DFT results

Within PBE, As2Ga3P [Imm2] is found to have a lowest optical-branch frequency at the BZ center (negative for an imaginary mode) of 77.01 cm-1.
Within PBEsol, LuYAl2O6 (lutetium yttrium aluminum oxide) [Imm2] is found to have a lowest optical-branch frequency at the BZ center (negative for an imaginary mode) of 71.24 cm-1, a mean clamped-ion dielectric constant of 4.244 and an orientationally averaged refractive index in the long-wavelength limit of 2.060.
Within rigid-ion Morse (force field), rutile-type O2Zr is found to have a lowest optical-branch frequency at the BZ center (negative for an imaginary mode) of 145.5 cm-1.
Within MEAM (force field), PdNi3 intermetallic [Cmmm] is found to have a lowest optical-branch frequency at the BZ center (negative for an imaginary mode) of 125.3 cm-1.
Within PET-MAD-S 1.6 (machine-learned potential), GaAlBP3 [P3m1] is found to have a lowest optical-branch frequency at the BZ center (negative for an imaginary mode) of 59.79 cm-1.
Na6OS5 [P31m] (-0.5% biaxial strain parallel to (0001)) was studied in PBEsol (remark: doubtful), where its lowest optical-branch frequency at the BZ center (negative for an imaginary mode) equals 38.54 cm-1, its mean clamped-ion dielectric constant equals 3.744 and its orientationally averaged refractive index in the long-wavelength limit equals 1.935.
Cs2MoNaF6 (cesium molybdenum sodium fluoride) [Fm-3m] (-2.4% biaxial strain parallel to (111)) was studied in PET-OMat-S (machine-learned potential), where its lowest optical-branch frequency at the BZ center (negative for an imaginary mode) equals 66.27 cm-1.
Within r2SCAN, Cu2GaAlO4 (copper gallium aluminum oxide) [P-3m1] is found to have a lowest optical-branch frequency at the BZ center (negative for an imaginary mode) of 63.27 cm-1.
Within MACE-MPA-0 (machine-learned potential), PtAl4 [Ccce] is found to have a lowest optical-branch frequency at the BZ center (negative for an imaginary mode) of -60.32 cm-1.
rutile GeO2 was studied in PET-OMAD-S (machine-learned potential), where its lowest optical-branch frequency at the BZ center (negative for an imaginary mode) equals 126.7 cm-1.
Ge3Ru4Si [R3] was studied in PET-MAD-S 1.6+D3(BJ) (machine-learned potential), where its lowest optical-branch frequency at the BZ center (negative for an imaginary mode) equals 110.8 cm-1.
Ru3IrO8 (ruthenium iridium oxide) [Cmmm] was studied in MACE-MPA-0 (machine-learned potential), where its lowest optical-branch frequency at the BZ center (negative for an imaginary mode) equals 142.7 cm-1.
Within PBEsol, CuIn5Se8 [F-43m] is found to have a lowest optical-branch frequency at the BZ center (negative for an imaginary mode) of 32.89 cm-1.
NaAu2 [Fd-3m] (-0.5% biaxial strain in the (001) plane) was studied in PBE, where its lowest optical-branch frequency at the BZ center (negative for an imaginary mode) equals 54.87 cm-1.
InAl4N5 (indium aluminum nitride) [R3m] was studied in PBEsol, where its lowest optical-branch frequency at the BZ center (negative for an imaginary mode) equals 78.67 cm-1, its mean clamped-ion dielectric constant equals 5.292 and its orientationally averaged refractive index in the long-wavelength limit equals 2.300. Experiment gives Al0.8In0.2N (alloy, P63mc) an electronic permittivity of 4.8 (film, along c, 300 K, spectroscopic ellipsometry).
Within PET-OMAD-S (machine-learned potential), MoO6Te [P4mm] is found to have a lowest optical-branch frequency at the BZ center (negative for an imaginary mode) of -158.2 cm-1.
Within r²SCAN+D3(BJ), AlPS4 [I222] (+2.4% biaxial strain parallel to (001)) is found to have a lowest optical-branch frequency at the BZ center (negative for an imaginary mode) of 73.36 cm-1.
Within MACE-MPA-0 (machine-learned potential), Pt4P7Sb [R3] is found to have a lowest optical-branch frequency at the BZ center (negative for an imaginary mode) of 109.2 cm-1.
γ-TiCu [P4/nmm] (at 6 GPa) was studied in PBE, where its lowest optical-branch frequency at the BZ center (negative for an imaginary mode) equals 186.0 cm-1.
AlAsGaN [P3m1] (at the lattice parameters of GaAlNP) was studied in PET-MAD-S 1.6 (machine-learned potential), where its lowest optical-branch frequency at the BZ center (negative for an imaginary mode) equals 122.8 cm-1.
LiBaBi intermetallic [P-62m] was studied in PBE+D3, where its lowest optical-branch frequency at the BZ center (negative for an imaginary mode) equals 44.78 cm-1.
Al2AsP [C2] was studied in PBE, where its lowest optical-branch frequency at the BZ center (negative for an imaginary mode) equals 97.89 cm-1, its mean clamped-ion dielectric constant equals 8.783 and its orientationally averaged refractive index in the long-wavelength limit equals 2.964.
Within PBE, R8 Si (at 7.5 gigapascals) is found to have a lowest optical-branch frequency at the BZ center (negative for an imaginary mode) of 109.4 cm-1.
Within MACE-MPA-0 (machine-learned potential), La2ScLuO6 (lanthanum scandium lutetium oxide) [P4/mmm] is found to have a lowest optical-branch frequency at the BZ center (negative for an imaginary mode) of -186.9 cm-1.
Within LDA, rhombohedral AlLaO3 (+1% biaxial strain parallel to (11-20)) is found to have a lowest optical-branch frequency at the BZ center (negative for an imaginary mode) of -38.70 cm-1, a mean clamped-ion dielectric constant of 4.736 and an orientationally averaged refractive index in the long-wavelength limit of 2.176. As measured, unstrained AlLaO3 (R-3c) has a refractive index of 2 (single crystal, at 611 nm). As measured, unstrained AlLaO3 (perovskite, R-3c) has an electronic permittivity of 4.51 (single crystal, FTIR reflectivity with factorized TO-LO fit).
Within PBEsol, MoAs (molybdenum arsenide) [I4_1md] is found to have a lowest optical-branch frequency at the BZ center (negative for an imaginary mode) of 124.9 cm-1.
A sheet of PtS2 was studied in PBE, where its lowest optical-branch frequency at the BZ center (negative for an imaginary mode) equals 287.6 cm-1.
S2TeTi2 [I4_1md] was studied in PET-OMat-S (machine-learned potential), where its lowest optical-branch frequency at the BZ center (negative for an imaginary mode) equals -66.76 cm-1.
CdHgSSe [R3m] (+2.4% uniaxial strain parallel to [0001]) was studied in LDA, where its lowest optical-branch frequency at the BZ center (negative for an imaginary mode) equals 29.84 cm-1.
Within LDA, perovskite CaCl3Cs (under biaxial strain of +3% in the (110) plane, other dimensions fixed) is found to have a lowest optical-branch frequency at the BZ center (negative for an imaginary mode) of 31.90 cm-1.
AsGaInN [I2_12_12_1] was studied in r2SCAN, where its lowest optical-branch frequency at the BZ center (negative for an imaginary mode) equals 84.96 cm-1.
HgZn4S5 (mercury zinc sulfide) [R3m] was studied in SevenNet-0 (machine-learned potential), where its lowest optical-branch frequency at the BZ center (negative for an imaginary mode) equals 31.56 cm-1.